TaWSSe3 (P3m1, #156), neutral S vacancy (V_S), cell size N_atoms = 24 / rev-vdW-DF2 (remark: doubtful) / density of states within about 0.4 eV of the Fermi level: 0.256 states/eV per atom
HfTa2Mo3C6 (Pm) / SCAN (remark: doubtful: it includes the strain energy of another functional's geometry) / formation energy: -0.32 eV per atom
CuPt-ordered Ga0.5Al0.5As (R3m, #160) / PET-OMAD-S (machine-learned potential) / formation energy: -0.37 eV per atom
W / DFT-PBEsol / density of states within about 0.4 eV of the Fermi level: 0.482 states/eV per atom / Drude plasma energy (mean over directions): 7.765 eV / resistivity times mean free path, ρλ (mean over directions): 7.952 10⁻¹⁶ Ω m² [measured: plasma energy 6.2 eV (295 K, Drude fit); W (Im-3m): product of resistivity and mean free path 10.1 10⁻¹⁶ Ω m² (film, by Fuchs' model, Fuchs-Sondheimer fit of resistivity against thickness)]
P, substitutional Sb impurity (Sb_P) in a sheet, doped with 3.12% antimony, biaxially strained in-plane by +0.8% / DFT-PBE (remark: doubtful) / electron affinity: 4.05 eV
gamma-Y2Si2O7, (010)-oriented surface, d_slab = 16.2 Å / DFT-r2SCAN / electron affinity: 1.91 eV
Co3Se4 (C2/m, #12), (001)-oriented surface, d_slab = 10.7 Å / PET-OMat-S (machine-learned potential) / surface energy: 1.03 J/m²
BaSrTi2O6 (Imm2, #44) / MACE-MPA-0 (machine-learned potential) / volume: 12.9 Å³ per atom
white tin (Sn), (100)-oriented surface, d_slab = 17.8 Å / DFT-PBE / surface energy: 0.38 J/m² [measured: Sn (I41/amd): mean surface energy 0.68 J/m² (polycrystal)]
WMoSe4 (Pmma), sheet, 1 layer / DFT (LDA) / theoretical smallest direct gap: 1.510 eV [measured: bulk WMoSe4 (alloy, P63/mmc): smallest direct gap 1.6 eV (80 K, reflectance)]
Ni3TeO6 (R3) / DFT-PBE / theoretical widest gap near the Fermi level: 0.291 eV / theoretical gap between filled and empty levels: 0.291 eV [measured: optical gap 2.6 eV (roughly, the onset of strong interband transitions, at 4.2 and 300 K, from optical transmittance, on a single crystal)]
ScGaAlN3 (Imm2, #44), neutral Ga vacancy (V_Ga), 30-atom supercell, elemental reference states / DFT (LDA) (remark: doubtful: it includes the strain energy of another functional's geometry) / formation energy: 5.42 eV
Nb3CN2 (R32, #155), neutral C vacancy (V_C), 24-atom supercell, elemental reference states / DFT-PBE (remark: doubtful: it includes the strain energy of another functional's geometry) / formation energy: 1.62 eV
HfVO4 (Cmmm), (100) surface, 9.8 Å film / DFT (LDA) / density of states within about 0.2 eV of the Fermi level: 0.330 states/eV per atom / spin polarisation near the Fermi level: 99.98 % / largest spin moment on one atom: 1.160 μB
TiTaAl4 (Amm2) / PET-MAD-S 1.6 (machine-learned potential) (remark: without LO-TO splitting) / highest zone-center phonon frequency: 363 cm⁻¹
CaMgSi, (010) slab, ~9 Å thick / DFT-PBEsol / electron affinity: 3.05 eV
Si2CGe (R3m), neutral Si vacancy (4-fold site), 28-atom cell, from the pure elements / RPBE (remark: doubtful: it includes the strain energy of another functional's geometry) / formation energy: -3.33 eV
o-ZrRuP, (001)-oriented surface, d_slab = 7.3 Å / DFT-PBE / work function: 2.95 eV
Hf2CN (P-3m1, #164) / SevenNet-0 (machine-learned potential) / formation energy: -1.35 eV per atom
ordered WSe1.75Te0.25 (P3m1, #156), neutral Se vacancy (V_Se) (site 6 of 7), cell size N_atoms = 36 / r2SCAN+rVV10 / mean outward shift of the defect site's first shell of neighbours: -0.078 Å / largest shift of a host atom: 0.084 Å
Hf2ZrSe6 (R-3, #148), nanosheet, 1 layer thick / r2SCAN+D3(BJ)-ATM / ionization potential: 5.93 eV
Au3NbSe3S (R3m, #160), substitutional Ta on the Nb site (Ta_Nb), 1 of 4 replaced / DFT-PBE / lattice constant a: 8.521 Å / lattice constant c: 10.76 Å / mean distance from the doped site to its 4 nearest neighbours: 2.474 Å / change in volume per atom: 0.270 %
HfZr2MoB8 (Pmmm, #47) / SevenNet-0 (machine-learned potential) / bulk modulus: 260 GPa
ordered Hf0.75Ti0.25O2 (I-42m, #121), neutral interstitial H (H_i), cell size N_atoms = 24 / PBE+U / net spin moment of the cell: 1 μB / largest spin moment on one atom: 0.721 μB
Pd (Fm-3m), (001) surface, 5.9 Å film / DFT-r2SCAN / work function: 5.11 eV [measured: Pd (Fm-3m): work function 4.96 eV (298 K, photoelectric)]
Mg5ZnCdSe7 (Imm2, #44), neutral Mg vacancy (V_Mg) (site 3 of 5), 28-atom supercell, elemental reference states / r2SCAN+rVV10 (remark: doubtful: it includes the strain energy of another functional's geometry) / formation energy: 4.76 eV
Al2NP (P3m1), (11-20) surface, 8.7 Å film / r2SCAN+rVV10 / surface energy: 0.52 J/m²
TiAl (P-6m2, #187), (11-20)-oriented surface, d_slab = 5.8 Å / DFT-PBEsol (remark: doubtful: it includes the strain energy of another functional's geometry) / surface energy: 1.74 J/m²
HfSn2S3Se3, sheet / LAK (remark: doubtful) / electron affinity: 5.23 eV
TiNb3Ru6Al2 (P-3m1, #164), (10-10)-oriented surface, d_slab = 3.8 Å / DFT-r2SCAN / density of states within about 0.2 eV of the Fermi level: 0.786 states/eV per atom
ordered In0.8Al0.2P (Cm, #8), neutral P vacancy (V_P) (site 3 of 5), 30-atom supercell, elemental reference states / DFT-r2SCAN / formation energy: 2.87 eV
CdZnIn4O8 (F-43m, #216), neutral In self-interstitial (In_i), 28-atom supercell, elemental reference states / DFT-PBEsol (remark: doubtful) / formation energy: 3.57 eV